cobalt monophosphide (CoP) (space group #62), (100) facet, 7.5 Å thick by LDA → density of states within about 0.2 eV of the Fermi level 0.653 states/eV per atom
HgCdTe2 (space group #122) by LDA → volume 33 Å³/atom
MgHfTa2O8 (space group #3), neutral H interstitial, relative to the pure elements, supercell of 24 atoms by PET-OMat-S+D3(BJ) (machine-learned potential) → formation energy 0.6 eV
Ge2SbGaTe5 (space group #156), Si on the Sb site, 1-in-4 replacement by r²SCAN+rVV10 → density of states within about 0.4 eV of the Fermi level 0.304 states/eV per atom
SrGa2Al2 (space group #44) by PBE (remark: doubtful: it includes the strain energy of another functional's geometry) → formation energy -0.4 eV/atom
In2GaP3 (space group I-4m2), (100) surface, 10.1 Å film by HSE06@PBE → ionization potential 5.5 eV
GeC3O8 (space group #5), Ga on the C site (site 2 of 2), 1-in-6 replacement by MACE-MPA-0 (machine-learned potential) → substitution energy -2.8 eV
ZrSn2S6 (space group #12), 2D sheet, 2-layer by r²SCAN+D3(BJ) → mean distance to the nearest neighbour 2.560 Å, height between the outermost atoms 8.921 Å, mean spacing of the layers 5.974 Å
HfZrO4 (space group Pmmn), (010) surface, 7.2 Å film by HSE06@PBE → electron affinity 1.7 eV
YScIn2N4 (space group #10) by LDA → volume 12 Å³/atom
platinum (Pt) by MEAM (force field) → volume 15 Å³/atom [experiment: volume 15.08 Å³/atom (diffraction)]
MnFe2Ge (space group #166), neutral Mn monovacancy, relative to the pure elements, supercell of 32 atoms by PBE → formation energy 1.5 eV
CoNi(10-10) surface (space group #166), 4.9 Å thick by optB88-vdW → theoretical band gap 0.0 eV
filled skutterudite LaFe4P12, Se on the P site, 1-in-24 replacement by r2SCAN (remark: doubtful: it includes the strain energy of another functional's geometry) → substitution energy 0.0 eV
khatyrkite (Al2Cu), (101) facet, 3.8 Å thick by WC (remark: doubtful: it includes the strain energy of another functional's geometry) → surface energy 1.3 J/m2
Ga3Al2As3Sb2(100) surface (space group #119), 8.4 Å thick by SCAN → electron affinity 4.1 eV
NbMo (space group #65) by PBE → volume 17 Å³/atom
3R-MoS2 (space group R3m), sheet, 2 layers by r²SCAN+D3(BJ)-ATM → electron effective mass 0.43 m_e
tin carbide (SnC) (space group #186) by HSE06@PBE → theoretical widest gap near the Fermi level 1.429 eV, theoretical gap between filled and empty levels 1.429 eV
hcp Ir (space group P63/mmc), (0001) surface, 20.0 Å film by r2SCAN → theoretical band gap 0.0 eV [experiment: bulk Ir (Fm-3m): band gap 0 eV (a metal, no gap)]
ZnSiN2 (space group P3m1), (11-20) surface, 6.1 Å film by PBE → mean distance to the nearest neighbour 1.763 Å, distance between the film's outermost nuclei 5.187 Å, shortest distance between two atoms 1.643 Å
InAlSb2(11-20) surface (space group #156), 6.7 Å thick by LDA (remark: doubtful: it includes the strain energy of another functional's geometry) → surface energy 0.6 J/m2
InGaPAs (space group #8) by WC (remark: doubtful: the gap is so narrow that the bands may be crossed or inverted) → theoretical band gap 0.1 eV
GaAlAsSb(010) surface (space group #8), 4.2 Å thick by PBE → theoretical band gap 1.6 eV
CuPt-ordered In2PAs (space group R3m), (11-20) surface, 8.5 Å film by HSE06@PBE → ionization potential 5.4 eV
Bi3SbTe6 (space group #6), 2D sheet, 2-layer by LDA → electron affinity 4.7 eV
SiGe3 (space group #115), neutral Si monovacancy, cell size N_atoms = 32 by PBEsol (remark: doubtful) → net spin moment of the cell 0.410 μB, largest spin moment on one atom 0.017 μB
Pt2SSeTe2 (space group #156) by PBE+D3(BJ) → lattice constant a 3.887 Å, lattice constant c 9.721 Å, density 9.877 g/cm³, mean distance to the nearest neighbour 2.576 Å, mean spacing of the layers 9.721 Å
CoWP(001) surface (space group #62), 13.4 Å thick by LDA → density of states within about 0.2 eV of the Fermi level 0.645 states/eV per atom
ZrPt3Se8, 2D sheet by GLLB-SC → theoretical band gap 0.9 eV
Ag2LiCl2Br(11-20) surface (space group #156), 7.7 Å thick by PBE+D3 → electron affinity 4.0 eV
SrZrNb2O8 (space group #5) by WC → theoretical band gap 3.1 eV